{"compound": "niobium diantimonide", "space_group": "C2/m", "method": "r²SCAN", "photon-energy span of the hyperbolic band [eV]": 0.00, "chroma in the L*a*b* color space": 2, "lightness L*": 76, "CIELAB red–green component": 0.00, "color coordinate b*": -2, "solar absorption efficiency of a flat surface [%]": 51}
{"compound": "AgNO3·H2O", "space_group": "C2", "method": "r²SCAN", "volume per atom [A^3/atom]": 12}
{"compound": "silver perrhenate", "space_group": "Pnma", "system": "window: 700 1400", "method": "r2SCAN+rVV10", "Raman shift of the strongest line from 700 to 1400 cm⁻¹ [cm^-1]": 989, "differential Raman cross-section per unit volume of the most intense peak between 700 and 1400 cm⁻¹ [10⁻⁹ per cm and steradian]": 1464.5, "total Raman scattering efficiency in the 700–1400 cm⁻¹ range (excluding LO modes) [10⁻⁹ per cm and steradian]": 1943.6, "Raman area ratio A_peak/A_total (strongest peak within 700–1400 cm⁻¹ over full spectrum) [%]": 54, "highest Γ-point phonon frequency without LO–TO splitting [cm^-1]": 991, "experimental value": "AgReO4 (I41/a): highest zone-centre phonon 943 cm⁻¹ (powder, Raman)"}
{"compound": "CuPS", "space_group": "C222_1", "method": "r²SCAN", "calculated VBM–CBM gap [eV]": 1.0}
{"compound": "GeHTh", "space_group": "P-6m2", "method": "PBE", "enthalpy of formation [eV per atom]": -0.5}
{"compound": "Se2Te", "space_group": "P-3m1", "method": "HSE06", "calculated VBM–CBM gap [eV]": 0.0}
{"compound": "BiHg2Li5", "space_group": "P4/mmm", "method": "r2SCAN+rVV10, from the optical spectrum", "ħω_p (Drude) [eV]": 5.50}
{"compound": "KTaB2O6", "space_group": "Pmc21", "method": "PBEsol", "enthalpy of formation [eV per atom]": -2.6}
{"compound": "AsHg3ISe4", "space_group": "P6_3mc", "method": "the Wannier-Mott model (on r2SCAN's masses and permittivity)", "Wannier-Mott exciton radius [Å]": 31.8, "exciton binding energy Eb (Wannier–Mott model) [eV]": 0.026}
{"compound": "LiO6SbTe", "space_group": "R3", "method": "r²SCAN", "electron DOS mass [mₑ]": 0.54, "lightest principal electron mass [mₑ]": 0.43, "electron effective mass in the heaviest direction [mₑ]": 0.64, "hole DOS mass [mₑ]": 10.78, "mh* along the lightest direction [mₑ]": 3.07, "maximum eigenvalue of the hole effective-mass tensor [mₑ]": 4.99}
{"compound": "Cl4KTl", "space_group": "I4_1/a", "method": "r²SCAN", "ion-clamped dielectric constant (r²SCAN)": 3.00}
{"compound": "Ca2N2Sr", "space_group": "P-3m1", "method": "r²SCAN", "ion-clamped dielectric constant (r²SCAN)": 5.50}
{"compound": "BeP2O6", "space_group": "P21/c", "method": "r2SCAN+rVV10", "enthalpy of formation [eV per atom]": -2.5}
{"compound": "TlInSe2", "space_group": "P63/mmc", "method": "HSE06", "calculated Eg (direct) [eV]": 1.21, "experimental value": "TlInSe2 (TlSe type, I4/mcm): smallest direct gap 1.36 eV (single crystal, forbidden direct transition, extrapolated to zero pressure, optical absorption)"}
{"compound": "Hg3Rb2Se4", "space_group": "C222", "method": "r2SCAN+rVV10, averaged at 300 K", "mean hole effective mass mh* [mₑ]": 0.42}
{"compound": "As4Se5I2", "space_group": "R-3m", "method": "r2SCAN+rVV10", "enthalpy of formation [eV per atom]": -0.1}
{"compound": "F6In2Si", "space_group": "Fm-3m", "method": "r²SCAN", "enthalpy of formation [eV per atom]": -2.7}
{"compound": "C4H2N2", "space_group": "P-1", "method": "HSE06+D3", "calculated Eg (direct) [eV]": 4.80, "theoretical density [g/cm³]": 1.31, "energy relative to the most stable decomposition products [meV/atom]": 493}
{"compound": "Ga2PdSe4", "space_group": "I4/m", "method": "r2SCAN, of the electrons alone, at long wavelengths", "optical anisotropy Δn": 0.194, "RI": 2.963}
{"compound": "alpha-tin monosulfide", "method": "G0W0 from r2SCAN", "minimum over k of Ec(k) − Ev(k) in r2SCAN-based G0W0 [eV]": 1.49, "r2SCAN-based G0W0 direct–fundamental gap difference [eV]": 0.20, "experimental value": "smallest direct gap 1.3 eV (orthorhombic)"}
{"compound": "indium fluoride", "space_group": "R-3c", "method": "HSE06", "net magnetization [μB/atom]": 0.0}
{"compound": "AgF6Hg2Nb", "space_group": "P-31m", "method": "r2SCAN, for the best-conducting or the mean polarisation", "photon energy at which the imaginary part of the interband dielectric function reaches 1 (highest-conductivity polarization or polarization average) [eV]": 1.12, "ħω_p of the lowest plasmon (most conductive polarisation or polarisation average) [eV]": 3.44}
{"compound": "ISiY2", "space_group": "Fd-3m", "method": "r²SCAN", "net magnetization [μB/atom]": 0.0}
{"compound": "rhombohedral potassium iodate", "method": "r²SCAN", "maximum thickness-mode coupling k_t² for longitudinal bulk acoustic waves [%]": 52.9, "maximum longitudinal piezoelectric strain coefficient [pC/N]": 63.3, "maximum longitudinal piezoelectric stress coefficient [C/m2]": 1.51, "largest transverse piezoelectric stress coefficient e31,f of a film clamped in plane [C/m2]": 0.40, "piezoelectric voltage coefficient g33 along the direction of its maximum [mV m/N]": 419.0, "largest ratio of the squared effective piezoelectric coefficient e31,f to the absolute permittivity [GPa]": 1.1}